Computed values

With r2SCAN meta-GGA, we obtain for ScMo2 [Fd-3m, No. 227] an E_f of 0.02 eV per atom.
With r2SCAN+U, we obtain for CaV2(PO4)2F2 [C2, No. 5] a thermal-conductivity-weighted median phonon mean free path Λ_50 at 300 K (Boltzmann transport, r2SCAN with Hubbard U) of 1.6 nm and a four-phonon contribution to the total scattering rate of heat-carrying phonons at 300 K (BTE, r2SCAN+U) of 20.7 %.
With r2SCAN meta-GGA, we obtain for Li3AuTl2 [P4/mmm] a magnetization M of 0.00 μB per atom.
With r2SCAN+rVV10, we obtain for Sb3AsS6 [Pmc21, No. 26] a calculated density of 4.38 g cm⁻³, a formation energy ΔE_cp relative to the most competing phases of 20 meV atom⁻¹ and a cohesion energy of 3.25 eV per atom.
With r2SCAN meta-GGA, we obtain for the (310) face of Ti5Te4 [I4/m, No. 87] a work function of 4.01 eV.
With r2SCAN meta-GGA, we obtain for Nd3FeO6 [Cmc21] a min. optical phonon freq. (Γ point) of 73 cm^-1.
Calculations on orthorhombic Sr2Ge with r2SCAN with spin-orbit coupling yield an E_inv (r2SCAN, negative for inverted bands) of 0.66 eV.
Calculations on Nd5Co21B4 [P6/mmm, No. 191] with r2SCAN meta-GGA yield a volume per atom of 13.1 A^3/atom. In the lab, Nd5Co21B4 (P6/mmm) shows a volume of 13.25 Å³/atom (diffraction).
Calculations on the (100) face of rock-salt SrS with r2SCAN+rVV10 yield a surface energy of 0.57 J m⁻².
With r2SCAN meta-GGA, we obtain for CdNpO4 [C2/m] a shear modulus of 44 GPa and a Young's modulus E of 120 GPa.
Calculations on Li2AgGa2 [R-3m, No. 166] with r2SCAN, harmonic yield a lowest Γ-point optical phonon frequency (r2SCAN, negative if imaginary) of 111 cm^-1, a highest q = 0 phonon frequency from the analytic part of the r2SCAN dynamical matrix of 379 cm^-1, a lowest r2SCAN vibrational frequency among modes that double the unit cell (negative for an imaginary mode) of 46 cm^-1, a r2SCAN most negative phonon frequency (0 if no imaginary modes) of 0 cm^-1, an ω_max (r2SCAN) of 390 cm^-1 and a centre of gravity of the r²SCAN vibrational density of states of 196 cm^-1.
With HSE06 hybrid DFT, we obtain for Tl2BeCl4 [P21/m] an electron complexity factor (HSE06) of 1.9, a m_e* (HSE06, lightest direction) of 0.528 m_e, a HSE06 electron effective mass along the heaviest direction of 0.88 m_e, a minimum same-k energy spacing from the lowest conduction band to the next near the conduction band minimum in HSE06 of 0.13 eV, an assured electron complexity factor (HSE06) of 1.9 and an assured DOS mass m_d* for electrons from HSE06 of 0.98 m_e.